Computed values

Compound	Symmetry	System	Functional	Remark	Maximum zone-center phonon frequency (no LO-TO splitting) [cm^-1]	experiment
CsYMg8	C2/m	-	PET-OMat-S (machine-learned potential)	without LO-TO splitting	255	-
Cs2CuScBr6	P4/mmm	-	PET-OMAD-S (machine-learned potential)	without LO-TO splitting	254	-
AlGa₂N₃	P3m1	+3% uniaxial strain along [11-20]	DFT-LDA	without LO-TO splitting	756	-
MoWS₃Te	P3m1	+3% biaxial strain in the (0001) plane	PET-OMat-S+D3(BJ) (machine-learned potential)	without LO-TO splitting	434	-
PtTi₃Si₄	Pm	-	PET-OMAD-S (machine-learned potential)	without LO-TO splitting	457	-
Bi₂CTe	Cm	-	SevenNet-l3i5 (machine-learned potential)	without LO-TO splitting	400	-
RbNiCl₃ (rubidium nickel trichloride)	P6₃/mmc	-1% biaxial strain in the (0001) plane	DFT (PBEsol)	without LO-TO splitting	295	-
RuLiN	P6₃mc	+2.4% biaxial strain in the (0001) plane	DFT (PBE)	without LO-TO splitting	580	-
GeIn2S2Te2	I-4m2	-	PET-MAD-S 1.6 (machine-learned potential)	without LO-TO splitting	237	-
WS₂ (tungsten(IV) sulfide)	-	two-dimensional crystal	GFN1-xTB (tight binding)	without LO-TO splitting	450	-
wurtzite GaAs	P63mc	-	DFT (PBEsol)	without LO-TO splitting	264	GaAs (P63mc): highest zone-centre phonon 267 cm⁻¹ (nanostructure, Raman scattering at room temperature)
AlNiAgPt	Pmmm	-	EAM (force field)	doubtful: it relaxed to a cell whose proportions differ from the given one's by over 8%; without LO-TO splitting	302	-